Within DFT (PBEsol), AlWTaTi (F4̄3m) is found to have a Poisson's ratio νH in the Hill approximation of 0.354, a longitudinal sound speed in the polycrystalline material of 4.902 km s⁻¹, an isotropic aggregate VS of 2.327 km s⁻¹ and a Debye temperature ΘD from the average sound velocity of 308.9 K.

Within HSE06 hybrid DFT, Ta₃CaBa₄O₁₂ (Im3̄m) is found to have a Poisson's ratio νH in the Hill approximation of 0.279.

Within r2SCAN meta-GGA, Ag₃Gd₃Si₂Ge (P6̄2m) is found to have a Poisson's ratio νH in the Hill approximation of 0.251, a longitudinal sound speed in the polycrystalline material of 4.405 km s⁻¹, an isotropic aggregate VS of 2.541 km s⁻¹ and a Debye temperature ΘD from the average sound velocity of 305.9 K.

Within PET-MAD-S 1.6 (machine-learned potential), Ca6Si2NF (Fm-3m) is found to have a Poisson's ratio νH in the Hill approximation of 0.152, a longitudinal sound speed in the polycrystalline material of 6.644 km s⁻¹, an isotropic aggregate VS of 4.256 km s⁻¹ and a Debye temperature ΘD from the average sound velocity of 499.9 K.

AlRuCa₂O₆ (Fm3̄m) was studied in HSE06 hybrid DFT (remark: not the ground state), where its Poisson's ratio νH in the Hill approximation equals 0.259, its longitudinal sound speed in the polycrystalline material equals 8.568 km s⁻¹, its isotropic aggregate VS equals 4.883 km s⁻¹ and its Debye temperature ΘD from the average sound velocity equals 731.2 K.

In₂Hf₆N (Fm3̄m) was studied in r2SCAN meta-GGA, where its Poisson's ratio νH in the Hill approximation equals 0.352, its longitudinal sound speed in the polycrystalline material equals 3.970 km s⁻¹, its isotropic aggregate VS equals 1.898 km s⁻¹ and its Debye temperature ΘD from the average sound velocity equals 236.6 K.

MnFePt2Ni8 (C2/m) was studied in r2SCAN meta-GGA, where its Poisson's ratio νH in the Hill approximation equals 0.294, its longitudinal sound speed in the polycrystalline material equals 5.489 km s⁻¹, its isotropic aggregate VS equals 2.964 km s⁻¹ and its Debye temperature ΘD from the average sound velocity equals 432.7 K.

As measured, La (Fm-3m) has a Poisson's ratio of 0.28 (fcc, polycrystal, derived from measured elastic moduli) and a Debye temperature of 142 K (β, calorimetric, low-temperature limit). As measured, La (P63/mmc) has a transverse speed of sound of 1.51 km/s. As measured, La (α, P63/mmc) has a longitudinal speed of sound of 2.77 km/s. Within r2SCAN meta-GGA, fcc La (Fm-3m) is found to have a Poisson's ratio νH in the Hill approximation of 0.282, a longitudinal sound speed in the polycrystalline material of 2.488 km s⁻¹, an isotropic aggregate VS of 1.371 km s⁻¹ and a Debye temperature ΘD from the average sound velocity of 136.9 K.

ScMnS2 (P4/mmm) was studied in r2SCAN meta-GGA, where its Poisson's ratio νH in the Hill approximation equals 0.280, its longitudinal sound speed in the polycrystalline material equals 6.400 km s⁻¹, its isotropic aggregate VS equals 3.536 km s⁻¹ and its Debye temperature ΘD from the average sound velocity equals 451.3 K.

SrNaAs (F4̄3m) was studied in SOGGA, where its Poisson's ratio νH in the Hill approximation equals 0.269, its longitudinal sound speed in the polycrystalline material equals 4.023 km s⁻¹, its isotropic aggregate VS equals 2.261 km s⁻¹ and its Debye temperature ΘD from the average sound velocity equals 240.5 K.

FeMoV₂ (Fm3̄m) was studied in DFT (PBEsol), where its Poisson's ratio νH in the Hill approximation equals 0.295, its longitudinal sound speed in the polycrystalline material equals 6.982 km s⁻¹, its isotropic aggregate VS equals 3.765 km s⁻¹ and its Debye temperature ΘD from the average sound velocity equals 537.5 K.

Experiment gives Mo (Im-3m) a Poisson's ratio of 0.32 (isotropic), a longitudinal speed of sound of 6.286 km/s (sample density 10.09 g/cm3), a transverse speed of sound of 3.4 km/s (293 K) and a Debye temperature of 375 K (calorimetric, fit at T near theta/2). Within SG4, Mo is found to have a Poisson's ratio νH in the Hill approximation of 0.305, a longitudinal sound speed in the polycrystalline material of 6.581 km s⁻¹, an isotropic aggregate VS of 3.485 km s⁻¹ and a Debye temperature ΘD from the average sound velocity of 466.6 K.

Within MACE-MPA-0 (machine-learned potential), Bi₂Rb₂O₅ (P1) is found to have a Poisson's ratio νH in the Hill approximation of 0.278, a longitudinal sound speed in the polycrystalline material of 2.646 km s⁻¹, an isotropic aggregate VS of 1.468 km s⁻¹ and a Debye temperature ΘD from the average sound velocity of 173.3 K.

Within r2SCAN meta-GGA, VCr3Al5 (Imm2) (remark: doubtful) is found to have a Poisson's ratio νH in the Hill approximation of 0.197, a longitudinal sound speed in the polycrystalline material of 6.773 km s⁻¹, an isotropic aggregate VS of 4.161 km s⁻¹ and a Debye temperature ΘD from the average sound velocity of 557.1 K.

Within HSE06 hybrid DFT, Al₂Y₆O (Fm3̄m) is found to have a Poisson's ratio νH in the Hill approximation of 0.240.

SrSnF6 (Fm-3m) was studied in PBEsol+D3(BJ), where its Poisson's ratio νH in the Hill approximation equals 0.335.

NiCoFe₁₀ (P1̄) was studied in r2SCAN meta-GGA, where its Poisson's ratio νH in the Hill approximation equals 0.286, its longitudinal sound speed in the polycrystalline material equals 6.290 km s⁻¹, its isotropic aggregate VS equals 3.445 km s⁻¹ and its Debye temperature ΘD from the average sound velocity equals 505.5 K.

K₂Po (Fm3̄m) was studied in DFT (PBEsol), where its Poisson's ratio νH in the Hill approximation equals 0.294, its longitudinal sound speed in the polycrystalline material equals 2.473 km s⁻¹, its isotropic aggregate VS equals 1.337 km s⁻¹ and its Debye temperature ΘD from the average sound velocity equals 122.8 K.

Within DFT (PBEsol), Cs₂GeBr₆ (Fm3̄m) is found to have a Poisson's ratio νH in the Hill approximation of 0.266, a longitudinal sound speed in the polycrystalline material of 2.066 km s⁻¹, an isotropic aggregate VS of 1.167 km s⁻¹ and a Debye temperature ΘD from the average sound velocity of 119.8 K.

Within DFT (PBEsol), Al₃Cr₂ (P4₁32) is found to have a Poisson's ratio νH in the Hill approximation of 0.306, a longitudinal sound speed in the polycrystalline material of 7.418 km s⁻¹, an isotropic aggregate VS of 3.923 km s⁻¹ and a Debye temperature ΘD from the average sound velocity of 549.3 K.

Within r2SCAN meta-GGA, PbMn₄Sc₄Si₃ (I4mm) is found to have a Poisson's ratio νH in the Hill approximation of 0.209, a longitudinal sound speed in the polycrystalline material of 5.551 km s⁻¹, an isotropic aggregate VS of 3.366 km s⁻¹ and a Debye temperature ΘD from the average sound velocity of 419.8 K.

Within DFT (PBEsol), MnFe2Ga (Immm) is found to have a Poisson's ratio νH in the Hill approximation of 0.343, a longitudinal sound speed in the polycrystalline material of 5.234 km s⁻¹, an isotropic aggregate VS of 2.560 km s⁻¹ and a Debye temperature ΘD from the average sound velocity of 378.6 K.

AlBa₃O (Pm3̄m) was studied in HSE06 hybrid DFT, where its Poisson's ratio νH in the Hill approximation equals 0.309, its longitudinal sound speed in the polycrystalline material equals 3.412 km s⁻¹, its isotropic aggregate VS equals 1.792 km s⁻¹ and its Debye temperature ΘD from the average sound velocity equals 186.5 K.

Within HSE06 hybrid DFT, Ti3Zn2O (P4132) is found to have a Poisson's ratio νH in the Hill approximation of 0.248.

Within DFT (PBEsol), MgSc₃O (Pm3̄m) is found to have a Poisson's ratio νH in the Hill approximation of 0.206, a longitudinal sound speed in the polycrystalline material of 7.363 km s⁻¹, an isotropic aggregate VS of 4.478 km s⁻¹ and a Debye temperature ΘD from the average sound velocity of 567.0 K.

Within r2SCAN meta-GGA, Ni₂Co₆PtIr (Pm) is found to have a Poisson's ratio νH in the Hill approximation of 0.294, a longitudinal sound speed in the polycrystalline material of 5.583 km s⁻¹, an isotropic aggregate VS of 3.016 km s⁻¹ and a Debye temperature ΘD from the average sound velocity of 439.8 K.

Within r2SCAN meta-GGA, Ni₅Ti (F4̄3m) is found to have a Poisson's ratio νH in the Hill approximation of 0.286, a longitudinal sound speed in the polycrystalline material of 6.566 km s⁻¹, an isotropic aggregate VS of 3.596 km s⁻¹ and a Debye temperature ΘD from the average sound velocity of 530.3 K.

Within DFT (PBEsol), TiTaMoCo (F-43m) is found to have a Poisson's ratio νH in the Hill approximation of 0.302, a longitudinal sound speed in the polycrystalline material of 5.643 km s⁻¹, an isotropic aggregate VS of 3.007 km s⁻¹ and a Debye temperature ΘD from the average sound velocity of 410.3 K.

Within WC, Be3HgTe4 (P-43m) is found to have a Poisson's ratio νH in the Hill approximation of 0.284, a longitudinal sound speed in the polycrystalline material of 3.888 km s⁻¹, an isotropic aggregate VS of 2.134 km s⁻¹ and a Debye temperature ΘD from the average sound velocity of 242.2 K.

Within DFT (PBEsol), B₄As₃P (P4̄3m) is found to have a Poisson's ratio νH in the Hill approximation of 0.150, a Vickers hardness (empirical model) of 20.53 GPa, a longitudinal sound speed in the polycrystalline material of 8.337 km s⁻¹, an isotropic aggregate VS of 5.350 km s⁻¹ and a Debye temperature ΘD from the average sound velocity of 742.8 K.

Within DFT (PBEsol), Fr2KAlCl6 (Fm-3m) is found to have a Poisson's ratio νH in the Hill approximation of 0.286, a longitudinal sound speed in the polycrystalline material of 2.948 km s⁻¹, an isotropic aggregate VS of 1.613 km s⁻¹ and a Debye temperature ΘD from the average sound velocity of 172.7 K.

Within DFT (PBEsol), Ni₄RhTa (F4̄3m) is found to have a Poisson's ratio νH in the Hill approximation of 0.294, a longitudinal sound speed in the polycrystalline material of 5.946 km s⁻¹, an isotropic aggregate VS of 3.210 km s⁻¹ and a Debye temperature ΘD from the average sound velocity of 468.5 K.